Formula	Space group	Functional	Atomic volume [Å³ per atom]	experiment
InGa3N4	Pmn21	r2SCAN+rVV10	12.2	-
tetragonal PtVO4	I4_1md, tetragonal	r2SCAN+U+rVV10	10.3	-
monoclinic Sr2Ru3O8	C2/m, monoclinic	DFT (r2SCAN)	13.8	-
MnP-type FeP	Pnma, orthorhombic	DFT (r2SCAN)	11.3	volume 11.80 Å³/atom (diffraction)
hexagonal CaAcIn	P6_3/mmc, hexagonal	DFT (r2SCAN)	35.0	-
tetragonal MgTaPd6	P4/mmm, tetragonal	DFT (r2SCAN)	15.2	-
monoclinic Ag8BiCd16Ga7S32	Cm, monoclinic	r2SCANh	23.8	-
L12 Cu3Al	Pm-3m	DFT (r2SCAN)	12.1	-